Computed values

We ran GGA-PBEsol on MnFeCoNi [R3m] (+4.5% biaxial strain in the (0001) plane, other dimensions held) and found that its magnetic moment is 0.94 μB per atom. As measured, unstrained MnFeCoNi (fcc, Fm-3m) has a saturation moment per atom of 0.19 μB (as-cast, not at 0 K).
When FeSn$_{2}$ (iron distannide) [Fddd] (spins alternating (001) planes) is calculated with r²SCAN, the magnetic moment is 0.00 μB per atom.
We ran GGA-PBEsol on Co$_{7}$Al [Fm$\bar{3}$m] (+1.6% biaxial strain in the (001) plane) and found that its magnetic moment is 1.23 μB per atom.
We ran HSE on Fe$_{3}$Pt$_{2}$PdNi$_{6}$ [Pmm2] (at 2.5 GPa) and found that its magnetic moment is 1.37 μB per atom.
When FeTi$_{2}$Si$_{2}$ [P4/mbm] is calculated with r²SCAN, the magnetic moment is 0.38 μB per atom.
We ran GAM on HfFe$_{4}$Zr [F$\bar{4}$3m] (+2% uniaxial strain along [001]) and found that its magnetic moment is 1.22 μB per atom.
We ran HSE on MnFeNi$_{4}$Ga$_{2}$ [P4/mmm] (remark: doubtful: it relaxed to a cell whose proportions differ from the given one's by over 8%) and found that its magnetic moment is 1.20 μB per atom.
We ran PBEsol+U on NiSeO$_{3}$ (nickel(II) selenite) [Pnma] (remark: not the ground state) and found that its magnetic moment is 0.40 μB per atom.
We ran LDA on Cu$_{3}$TeF$_{8}$ [C222] (on the lattice of Ag3TeF8) (remark: doubtful: it relaxed to a cell whose proportions differ from the given one's by over 8%) and found that its magnetic moment is 0.07 μB per atom.
We ran r²SCAN on Ti$_{4}$WCu$_{3}$ [P4/mmm] (-4.5% biaxial strain in the (100) plane, other dimensions held) and found that its magnetic moment is 0.28 μB per atom.
We ran HSE on CrCdO$_{6}$I [P$\bar{3}$1c] (spins alternating (0001) planes) and found that its magnetic moment is 0.00 μB per atom.
When Nb$_{2}$RuIrO$_{8}$ [Imm2] (+1.5% biaxial strain in the (001) plane) is calculated with TPSS, the magnetic moment is 0.08 μB per atom.
We ran r2SCAN+rVV10 on AgCuNiSn [Pmmm] (on the lattice of AgCuPdSn) and found that its magnetic moment is 0.00 μB per atom.
When FeNi$_{2}$Ga [P4/mmm] is calculated with HSE, the magnetic moment is 0.99 μB per atom. Measurements on FeNi2Ga (orthorhombic martensite) find a saturation moment per atom of 0.792 μB (5 K).
When MnRh2WO8 [Cmmm] is calculated with revTPSS, the magnetic moment is 0.26 μB per atom.
We ran LDA on PtCo$_{2}$ [Fd$\bar{3}$m] (spins up-up-down-down) and found that its magnetic moment is 0.00 μB per atom.
When NpBr$_{4}$ (neptunium(IV) bromide) [I4$_{1}$/amd] (+1.5% biaxial strain in the (100) plane) is calculated with r²SCAN, the magnetic moment is 0.60 μB per atom.
We ran r²SCAN on UNiSn5 [P4/mmm] and found that its magnetic moment is 0.37 μB per atom.
We ran rVV10+SOC on ErSeI [Pmmn] (+1% biaxial strain in the (001) plane, other dimensions held) (remark: not the ground state) and found that its magnetic moment is 0.91 μB per atom.
When PtCo$_{3}$Al [Imm2] (on the lattice of PtCu3Al) is calculated with optPBE-vdW, the magnetic moment is 0.94 μB per atom.
We ran r²SCAN on Mo$_{4}$CrMn$_{3}$ [P4/mmm] (+2% biaxial strain in the (001) plane) (remark: doubtful) and found that its magnetic moment is 0.59 μB per atom.
When CuFeO2 [P63/mmc] (spins parallel) is calculated with PBEsol+SOC, the magnetic moment is 0.25 μB per atom. Experiment gives CuFeO2 (delafossite, rhombohedral, R-3m) a saturation moment per atom of 1.25 μB (powder, in a saturating field, 8 K, pulsed-field magnetization).
When AgFeS$_{2}$ (silver iron disulfide) [P6$_{3}$/mmc] is calculated with PBEsol+SOC, the magnetic moment is 0.25 μB per atom.
We ran HISS on Ta$_{2}$FeCu [P4/mmm] and found that its magnetic moment is 0.29 μB per atom.
We ran optPBE-vdW on Pt3NiZn [Cmcm] (spins alternating (001) planes) and found that its magnetic moment is 0.00 μB per atom.
We ran SCAN on cubic Ni1 O6 Sr1 Ta1 Y1 [F$\bar{4}$3m] and found that its magnetic moment is 0.20 μB per atom.
When Mn$_{3}$Co$_{2}$PtNi$_{2}$ [Fmm2] (+1.2% biaxial strain in the (001) plane) is calculated with HSEsol (remark: doubtful: the run may have ended in a false, metastable or unconverged electronic or spin state), the magnetic moment is 0.00 μB per atom.
When Ca$_{2}$Co$_{2}$Cu [Immm] is calculated with HSE, the magnetic moment is 0.65 μB per atom.
When Ni4S [I-42m] (on the lattice of Pd4S) is calculated with GGA-PBEsol, the magnetic moment is 0.32 μB per atom.
We ran TPSS on W$_{2}$FeB$_{2}$ [P4/mbm] (+1.5% uniaxial strain along [001]) and found that its magnetic moment is 0.36 μB per atom.
We ran GGA-PBEsol on Fe$_{3}$InSn$_{2}$ [P6/mmm] (at 16 GPa) and found that its magnetic moment is 0.00 μB per atom.
We ran PBEsol+SOC on NpCo$_{2}$ [R$\bar{3}$m] and found that its magnetic moment is 0.00 μB per atom.